Sc4CoPt3 (No. 139); r2SCAN + SOC; magnetocrystalline anisotropy constant -0.16 MJ/m³; MAE -0.13 meV per magnetic atom
CoPd4Au (No. 47); r2SCAN; magnitude of the Au quadrupole coupling constant 42.7 MHz; highest NQR transition frequency for Au 23.7 MHz
Na4CeNp3N8 (No. 166); r2SCAN; E_hull 15 meV per atom
a-Sb27Se73 (at.%); r2SCAN+rVV10; electronic dielectric constant 9.35; static dielectric constant 17.0
Sr4SbNTe (No. 63); r2SCAN + SOC (remark: The undoped crystal's own electrons and holes change the coefficient by 10 μV/K or more up to 10¹⁹ per cm³ at 900 K, and the second set's often at heavier doping and lower temperature too. Those values hang on the gap, and on giving electrons and holes the same relaxation time. r2SCAN usually makes a gap too narrow. HSE06 gives these bands a gap of 1.09 eV); intrinsic thermopower at room temperature with a scattering rate proportional to the density of states -764 μV/K
MgHfN2 (I41/amd), Nb on Hf's site; r2SCAN with HSE06 band edges (remark: further charges may be stable); (0/+1) thermodynamic transition level above the valence band edge 1.78 eV; (0/+1) thermodynamic transition level below the conduction band edge 0.00 eV
NiPt (No. 63); r2SCAN + SOC; μ_orb of Ni (spins ∥ c) 0.035 Bohr magnetons; Ni orbital magnetic moment (spin quantization axis along b) 0.022 Bohr magnetons
Zr2Ir3Ga (No. 194), recoil-free γ-ray resonance absorption by iridium-193; r2SCAN; QS(Ir) -3.47 mm/s; principal EFG component Vzz at the Ir site -21.9 ×10²¹ V/m²; Ir quadrupolar asymmetry parameter ηQ 0.40
a-Ge50Te21Se29 (at.%); r2SCAN with HSE06's shift (remark: a learned potential made the glass; this method failed a lab check: Tauc gap, between like materials); computed Tauc gap energy ET 0.505 eV
Ni8Ir2Zn (C2/m); r2SCAN + SOC; mL(Ir) with the spin axis along [0.35 0 1] 0.091 Bohr magnetons; mL(Ir) with the spin axis along [−0.65 0 1] 0.112 Bohr magnetons
Ti6C2O (No. 136); r2SCAN; lowest-energy plasmon 15.27 eV; spectral extent of optical hyperbolicity 0.00 eV
antiperovskite Fe3SnC (Pm-3m); r2SCAN (remark: With all its spins parallel, the crystal lies 63 meV per spin above this order in r2SCAN, which is far more than in the model. So its spins don't follow the model, and none of these values can be relied on); Curie–Weiss θ -167 K
LaCuHf2N4 (No. 63), antisite Hf on the Cu sublattice, assuming phase equilibrium with the bulk decomposition products; r2SCAN with HSE06 band edges (remark: further charges may be stable); formation energy at the VBM for charge state +3 0.85 eV
Cd4Te3Se (No. 25), Mn atom occupying a Cd lattice site, 1a position (0, 0, 0), optimal growth conditions for forming this defect; r2SCAN+rVV10 with HSE06 band edges (remark: further charges may be stable); ΔHf (EF = E_VBM + Eg/2) 0.33 eV
Ca2MgBiSb (Cmc21); HSE06 + SOC; intrinsic thermopower at 600 K 2 μV/K
VRh3Zn2 (No. 123); r2SCAN + SOC; magnetocrystalline anisotropy constant -0.13 MJ/m³; MAE -0.063 meV per magnetic atom
YAuGa (P63/mmc), 197Au Mössbauer spectrum; r2SCAN; QS(Au) 3.54 mm/s; principal EFG component Vzz at the Au site 33.4 ×10²¹ V/m²; Au quadrupolar asymmetry parameter ηQ 0.00
Zr2AuGa2 (No. 12); r2SCAN; principal EFG component Vzz at the Au site 16.3 ×10²¹ V/m²; Au quadrupolar asymmetry parameter ηQ 0.36; magnitude of the Au quadrupole coupling constant 216 MHz; highest NQR transition frequency for Au 110 MHz
Ni6PtSb (No. 187); r2SCAN; principal EFG component Vzz at the Pt site -1.20 ×10²¹ V/m²; Pt quadrupolar asymmetry parameter ηQ 0.00
Ba3SiO5 (tribarium silicate) (No. 140), interstitial Ba; r2SCAN with HSE06 band edges (remark: further charges may be stable); zero-phonon energy for hole capture at a centre of charge 0 4.02 eV; dFC (hole capture, initial charge state 0) 0.81 eV; mean phonon energy Eph for capture of a hole by the 0 charge state 35 meV; ΔEb (classical, nonradiative hole capture, q = 0) 3.18 eV; PL peak position for radiative hole capture by the 0 charge state 3.21 eV; emission FWHM at room temperature for hole capture in charge state 0 0.52 eV
Mg2FeIrO6 (R3); r2SCAN+U; principal EFG component Vzz at the Ir site 23.0 ×10²¹ V/m²; Ir quadrupolar asymmetry parameter ηQ 0.08; magnitude of the Ir quadrupole coupling constant 454 MHz; highest NQR transition frequency for Ir 227 MHz
BaTi2O5 (BT2) (No. 62), Nb atom occupying a Ti lattice site, 4c position, (x, y, z) = (0.27, 0.25, 0.9); r2SCAN with HSE06 band edges; (0/+1) thermodynamic transition level above the valence band edge 4.00 eV; (0/+1) thermodynamic transition level below the conduction band edge 0.54 eV
AcAsSe (No. 129); r2SCAN+rVV10; E_hull 89 meV per atom
RuOsP4 (No. 10); r2SCAN; principal EFG component Vzz at the Os site 41.0 ×10²¹ V/m²; Os quadrupolar asymmetry parameter ηQ 0.70
Tl2CaIrO6 (No. 14); r2SCAN; principal EFG component Vzz at the Ir site -21.1 ×10²¹ V/m²; Ir quadrupolar asymmetry parameter ηQ 0.30; magnitude of the Ir quadrupole coupling constant 416 MHz; highest NQR transition frequency for Ir 211 MHz
Mg4NiIr (No. 123), recoil-free γ-ray resonance absorption by iridium-193; r2SCAN; QS(Ir) 2.22 mm/s; principal EFG component Vzz at the Ir site 14.4 ×10²¹ V/m²; Ir quadrupolar asymmetry parameter ηQ 0.00
SrV7O12 (C2/m); HSE06; magnitude of the largest V magnetic moment within atomic spheres 1.71 Bohr magnetons
L12 CuAu3, neutral vacant Au site, Au-rich regime; r2SCAN; unrelaxed formation energy E_f 0.88 eV
Hg2ZnS3 (No. 36); r2SCAN; polaron-renormalized hole effective mass 0.96 mₑ
Y2ZnS4 (No. 62), hole transport; r2SCAN + SOC; maximum power factor divided by relaxation time at room temperature with a Seebeck coefficient magnitude of at least 100 μV/K 7.6 ×10¹⁰ W/(m K² s)
F-43m BP(100) on Pnma AlO2H(100); r2SCAN+rVV10 with HSE06 band edges; barrier height for holes going from BP to AlO2H 4.62 eV; barrier height for electrons going from AlO2H to BP -1.28 eV
OsSb2 (osmium diantimonide) (No. 58); optB88-vdW; E_f 0.03 eV per atom; vs observed: formation enthalpy -22.2 kJ/mol, or -0.0767 eV/atom (powder, high-temperature direct synthesis calorimetry)